N12 predicts that Cd₂CuV [P4/mmm] (remark: not the ground state) has a volume of 17 Å³ per atom.
PBEsol predicts that HIMnO [Pmc2₁] (-2% biaxial strain in the (010) plane) has a hole effective mass m_h* harmonically averaged over directions of 0.505 m_e, a maximum site-projected spin moment of 4.356 μB, an energy difference ΔE with respect to the unstrained lattice of 3.494 meV atom⁻¹ and an average in-plane normal stress (+ tensile, − compressive) of -1.680 GPa.
RPA@r2SCAN gives FInSe [C2/m] a heat of formation of -1.5 eV/atom.
rVV10 predicts that C₅H₁₀N₂O₇P₂ [P1̄] (at 4 GPa) has a volume of 8 Å³ per atom. In experiments on C5H10N2O7P2 (P-1) at ambient pressure, the volume is 9.14 Å³/atom (298 K, diffraction).
r²SCAN gives MgHgMn2Te4 [R3m] (remark: not the ground state) a heat of formation of -0.6 eV/atom.
HSE06 gives AgAl₂CuO₄ [P6̄m2] a bulk modulus B of 177 GPa.
PET-OMat-S (machine-learned potential) predicts that AlTa₄W₅ [P4/mmm] has a heat of formation of 0.0 eV/atom.
MACE-MPA-0 (machine-learned potential) gives LaRuSnSi [P21/m] a minimum optical phonon frequency ω_min at the Γ point (imaginary modes negative) of 38.22 cm^-1.
BLYP gives AgAu₃Bi₄O₈ [R3̄m] (remark: doubtful: it includes the strain energy of another functional's geometry) a heat of formation of -0.8 eV/atom.
MS1 predicts that Ge₂HfO₆Zr [Pm] has a heat of formation of -2.6 eV/atom.
MACE-MPA-0 (machine-learned potential) predicts that HfS₇SeSn₃ [R3m] (-1.6% biaxial strain in the (0001) plane) has a volume of 24 Å³ per atom.
WC predicts that Lu2AsTe [P63/mmc] has a theoretical energy band gap of 0.0 eV.
SCAN+rVV10 gives C₆H₈O₄ [P1] (+1.2% biaxial strain in the (010) plane) a hole effective mass m_h* harmonically averaged over directions of 4.662 m_e.
PBEsol predicts that Au₂CoSn [P4/mmm] has a density of 13.87 g/cm^3, a lattice parameter a of 3.515 Å and a mean distance between the cobalt site and the 10 closest atoms of 2.800 Å.
PBEsol predicts that B-Nb2O5 [C2/c] has a theoretical energy band gap of 2.6 eV. Experimentally, Nb2O5 (phase not stated) has a band gap of 3.4 eV (approximate).
PBEsol gives Sn7Se6Te [C2/m] (on the lattice of Ge7Se6Te) an electronic DOS in a window of about ±0.4 eV centered on the Fermi energy of 0.167 states/eV per atom.